Calculated properties

crystal; space group; system; method; remark; result; measured
AgMnBr3; C2/m, no. 12; -; DFT-r2SCAN; -; "theoretical largest gap near E_F 2.408 eV; theoretical E_LUMO − E_HOMO 2.408 eV"; -
InGaZnO4; R3m, no. 160; erbium at the indium position, substitution level 1/4; DFT-r2SCAN; doubtful; theoretical largest gap near E_F 2.029 eV; undoped InGaZnO4 (R-3m): band gap 3.5 eV (single crystal)
Mo3S3Se2Te; P1, no. 1; neutral molybdenum monovacancy (next to 2 S, 2 Se and 2 Te), 36 atoms/cell; rVV10; doubtful: it relaxed to a cell whose proportions differ from the given one's by over 8%; "theoretical largest gap near E_F 0.268 eV; theoretical E_LUMO − E_HOMO 0.000 eV"; -
KYIn2Cl6; R3, no. 146; -; DFT (LDA); -; "theoretical largest gap near E_F 3.571 eV; theoretical E_LUMO − E_HOMO 3.571 eV"; -
Ba2ZnO3; C2/c, no. 15; silicon at the oxygen position (site 1 of 4), substitution level 1/12; HSE12s; -; "theoretical largest gap near E_F 1.580 eV; theoretical E_LUMO − E_HOMO 1.580 eV"; -
Cs2BaThS4; P2/m; As substituting for S (next to 1 Th), 6.25% As; OFR2; -; "theoretical largest gap near E_F 1.010 eV; theoretical E_LUMO − E_HOMO 0.458 eV"; -
chalcopyrite CdGeAs2; I-42d; -; DFT (LDA); doubtful: the k-points may have missed a band edge, or a crossing of bands; "theoretical largest gap near E_F 0.247 eV; theoretical E_LUMO − E_HOMO 0.247 eV"; band gap 0.53 eV (chalcopyrite, 298 K)
tetradymite-type Bi2Te2Se; R-3m, no. 166; chlorine at the tellurium position, substitution level 1/14; N12; -; "theoretical largest gap near E_F 0.320 eV; theoretical E_LUMO − E_HOMO 0.000 eV"; undoped Bi2Te2Se (R-3m): band gap 0.29 eV (maximum of Bi2Te3-Bi2Se3 solid solutions, near this composition)
M'-YTaO4; P2/c, no. 13; sodium at the tantalum position, 25% Na-doped; BLYP; -; "theoretical largest gap near E_F 3.447 eV; theoretical E_LUMO − E_HOMO 0.457 eV"; YTaO4 (P2/c): optical gap 5.1 eV (at an unstated temperature, from absorption and luminescence, on a powder)
Ti2Pd2InSb; Fdd2, no. 43; cadmium at the indium position, substitution level 1/4; DFT-HSE06; doubtful: the moment doesn't fit the electron count, so bands are partly filled on this k-mesh; "theoretical largest gap near E_F 0.393 eV; theoretical E_LUMO − E_HOMO 0.000 eV; total spin moment per cell 0.503 μ_B; largest local magnetic moment (spin contribution) 0.225 μ_B"; -
ordered ZnSe0.5Te0.5; Cm, no. 8; neutral selenium monovacancy (site 1 of 3), 36 atoms/cell; Hartree-Fock; -; "theoretical largest gap near E_F 7.710 eV; theoretical E_LUMO − E_HOMO 7.710 eV"; undoped ZnSe0.5Te0.5 (alloy, F-43m): band gap 2.3 eV
fergusonite LuTaO4; C2/c, no. 15; sulfur at the oxygen position (3-fold site), substitution level 1/16; r²SCAN-L; -; "theoretical largest gap near E_F 3.258 eV; theoretical E_LUMO − E_HOMO 3.258 eV"; -
CaGe3S4; Pm, no. 6; -; WC; -; "theoretical largest gap near E_F 0.700 eV; theoretical E_LUMO − E_HOMO 0.700 eV"; -
β-TeI; -; selenium at the tellurium position (5-fold site), substitution level 1/12; r²SCAN+D3(BJ); -; "theoretical largest gap near E_F 0.907 eV; theoretical E_LUMO − E_HOMO 0.907 eV"; undoped TeI (β, C2/m): band gap 0.78 eV (single crystal, thermal gap from conductivity, electrical conductivity vs temperature)
NaLiBe2P2; P-3m1; -; vdW-DF3-opt2; -; "theoretical largest gap near E_F 1.493 eV; theoretical E_LUMO − E_HOMO 1.493 eV"; -
Al7P3As4; R3m, no. 160; neutral arsenic monovacancy (site 4 of 4), 42 atoms/cell; LAK; doubtful; theoretical largest gap near E_F 0.788 eV; -
Y3Sc2AlPN5; P1, no. 1; large pair separation; r²SCANh; -; "theoretical largest gap near E_F 1.487 eV; theoretical E_LUMO − E_HOMO 1.487 eV"; -
Cd6S5Se; Pmmm, no. 47; neutral cadmium monovacancy (site 3 of 4), 24 atoms/cell; DFT-HSE06; -; "theoretical largest gap near E_F 0.926 eV; theoretical E_LUMO − E_HOMO 0.000 eV"; -
SnGe2STe2; Pm; -; DFT-HSE06; -; "theoretical largest gap near E_F 1.141 eV; theoretical E_LUMO − E_HOMO 1.141 eV"; -
ordered Ga0.875Al0.125As; Fmm2, no. 42; indium at the gallium position (site 2 of 3), substitution level 1/14; DFT-HSE06; -; "theoretical largest gap near E_F 1.440 eV; theoretical E_LUMO − E_HOMO 1.440 eV"; -
Ga3Al3N5P; Cm, no. 8; -; DFT-HSE06; -; "theoretical largest gap near E_F 0.919 eV; theoretical E_LUMO − E_HOMO 0.919 eV"; -
YFBr2; -; neutral bromine monovacancy in a sheet, 36 atoms/cell; DFT-HSE06; -; "theoretical largest gap near E_F 4.197 eV; theoretical E_LUMO − E_HOMO 0.743 eV; total spin moment per cell 1 μ_B; largest local magnetic moment (spin contribution) 0.182 μ_B"; -
Cs4Au2AsSb; Amm2; Si substituting for Sb, 1 in 4; DFT-r2SCAN; -; "theoretical largest gap near E_F 0.514 eV; theoretical E_LUMO − E_HOMO 0.514 eV"; -
Mg3V2O8; Cmce, no. 64; niobium at the vanadium position, substitution level 1/4; DFT-HSE06; -; "theoretical largest gap near E_F 5.022 eV; theoretical E_LUMO − E_HOMO 5.022 eV"; undoped Mg3V2O8 (Cmce): optical gap 3.85 eV (fundamental absorption boundary, optical absorption)
YLuO3; R3c; -; DFT-HSE06; -; "theoretical largest gap near E_F 6.034 eV; theoretical E_LUMO − E_HOMO 6.034 eV"; -
GaAl6P4As3; Imm2, no. 44; neutral arsenic on the phosphorus site (site 2 of 2), 28 atoms/cell; DFT-HSE06; -; "theoretical largest gap near E_F 1.810 eV; theoretical E_LUMO − E_HOMO 1.810 eV"; -
CsRbOsO4; I-4; K substituting for Rb, 1 in 4; CAM-B3LYP; -; "theoretical largest gap near E_F 5.844 eV; theoretical E_LUMO − E_HOMO 5.844 eV"; -
Mg2TiO4; P4_122, no. 91; -; RS-DDH; -; "theoretical largest gap near E_F 5.864 eV; theoretical E_LUMO − E_HOMO 5.864 eV"; -
SrAg2S2; I4_1/amd, no. 141; neutral silver monovacancy, 30 atoms/cell; DFT-r2SCAN; -; "theoretical largest gap near E_F 2.012 eV; theoretical E_LUMO − E_HOMO 0.000 eV"; -
RaCd2P2; P-3m1; Te substituting for P, 1 in 12; DFT-HSE06; -; "theoretical largest gap near E_F 1.089 eV; theoretical E_LUMO − E_HOMO 0.000 eV"; -
BiSeBr; -; arsenic at the selenium position in a sheet, substitution level 1/12; DFT-HSE06; -; "theoretical largest gap near E_F 1.371 eV; theoretical E_LUMO − E_HOMO 0.738 eV; total spin moment per cell 1 μ_B; largest local magnetic moment (spin contribution) 0.274 μ_B"; -
LaBiAl2O6; R3; neutral La-on-Al antisite (site 2 of 2), 40-atom cell; DFT-HSE06; -; "theoretical largest gap near E_F 4.087 eV; theoretical E_LUMO − E_HOMO 4.087 eV"; -